First-principles data

With r2SCAN+SOC, we obtain for tetragonal NpRu<sub>2</sub>Si<sub>2</sub> (I4/mmm) a density of electronic states g(E) within roughly 0.2 eV on either side of the Fermi level of 0.601 states/eV per atom, a maximum site-projected spin moment of 3.498 μ_B and a maximum absolute local orbital moment of 1.539 μ_B. In experiments on it, the ordered moment is 1.5 μB (for Np).

With DFT-PBEsol, we obtain for Hf5ZrO2 (C2) a density of electronic states g(E) within roughly 0.2 eV on either side of the Fermi level of 0.332 states/eV per atom.

Calculations on Ge3Si3C4 (Imm2) (+2.25% shear strain between [010] and [100]) with DFT-PBEsol yield a density of electronic states g(E) within roughly 0.2 eV on either side of the Fermi level of 0.136 states/eV per atom, a strain energy of 1.364 meV atom⁻¹ and a τ<sub>shear</sub> of 1.527 GPa.

With DFT-HSE06, we obtain for tetragonal Au<sub>5</sub>Zn<sub>4</sub>Ge (P4/mmm) (at 4 GPa) a density of electronic states g(E) within roughly 0.2 eV on either side of the Fermi level of 0.190 states/eV per atom.

With TM, we obtain for rhombohedral Sn<sub>3</sub>Te<sub>4</sub> (R-3m) (+0.75% biaxial strain in the (0001) plane) a density of electronic states g(E) within roughly 0.2 eV on either side of the Fermi level of 0.215 states/eV per atom.

With DFT-PBEsol, we obtain for tetragonal ScPt<sub>5</sub>In<sub>2</sub> (I4/mmm) (+0.75% biaxial strain in the (001) plane) a density of electronic states g(E) within roughly 0.2 eV on either side of the Fermi level of 0.281 states/eV per atom, a strain energy of 1.081 meV atom⁻¹ and an average of the two in-plane principal stresses (tension taken as positive) of 1.494 GPa.

With DFT-PBEsol, we obtain for trigonal Cr<sub>2</sub>Fe (P-3m1) a density of electronic states g(E) within roughly 0.2 eV on either side of the Fermi level of 0.988 states/eV per atom, an average electron speed at the Fermi level of 3.285 10⁵ m/s, a spin polarization near E<sub>F</sub> of 38.28 %, a maximum site-projected spin moment of 1.841 μ_B and an energy relative to the Fmmm phase of 55.02 meV atom⁻¹.

Calculations on hexagonal FeB (iron monoboride) (P-6m2) with DFT-HSE06 yield a density of electronic states g(E) within roughly 0.2 eV on either side of the Fermi level of 0.270 states/eV per atom and an average electron speed at the Fermi level of 5.741 10⁵ m/s.

Calculations on MnPt2Al (Cmmm) (+1% biaxial strain in the (010) plane) with WC (remark: not the ground state) yield a density of electronic states g(E) within roughly 0.2 eV on either side of the Fermi level of 0.401 states/eV per atom, an average electron speed at the Fermi level of 4.984 10⁵ m/s, a spin polarization near E<sub>F</sub> of -8.36 % and a maximum site-projected spin moment of 3.722 μ_B.

With N12, we obtain for monoclinic NaZr<sub>3</sub>O<sub>6</sub> (Cm) a density of electronic states g(E) within roughly 0.2 eV on either side of the Fermi level of 0.357 states/eV per atom.

Calculations on Cr3Si-type V<sub>3</sub>Pt (at 6 GPa) with DFT-HSE06 yield a density of electronic states g(E) within roughly 0.2 eV on either side of the Fermi level of 0.886 states/eV per atom.

With vdW-DF-cx, we obtain for TaTi5Pt2 (P-4m2) (on the lattice of TaTi5Fe2) a density of electronic states g(E) within roughly 0.2 eV on either side of the Fermi level of 0.887 states/eV per atom.

With rMS-RPBEl, we obtain for cubic Sc<sub>3</sub>Ga (Pm-3m) a density of electronic states g(E) within roughly 0.2 eV on either side of the Fermi level of 1.715 states/eV per atom, an average electron speed at the Fermi level of 2.003 10⁵ m/s and an energy relative to the P63/mmc phase of 21.17 meV atom⁻¹.

Calculations on Sr2Zn3Ga4Pb (P-4m2) (+1.6% uniaxial strain along [110]) with DFT-PBEsol yield a density of electronic states g(E) within roughly 0.2 eV on either side of the Fermi level of 0.334 states/eV per atom, a strain energy of 1.327 meV atom⁻¹ and a uniaxial normal stress (compression negative) of 1.256 GPa.

With optPBE-vdW, we obtain for monoclinic Fe<sub>2</sub>Ni<sub>3</sub>Pd<sub>4</sub> (C2/m) a density of electronic states g(E) within roughly 0.2 eV on either side of the Fermi level of 1.007 states/eV per atom, a spin polarization near E<sub>F</sub> of -69.22 % and a maximum site-projected spin moment of 2.984 μ_B.

With DFT-PBEsol, we obtain for rhombohedral ZrNbO<sub>4</sub> (R-3m) (+1% uniaxial strain along [0001]) a density of electronic states g(E) within roughly 0.2 eV on either side of the Fermi level of 1.014 states/eV per atom, a strain energy of 0.438 meV atom⁻¹ and a uniaxial normal stress (compression negative) of 1.048 GPa.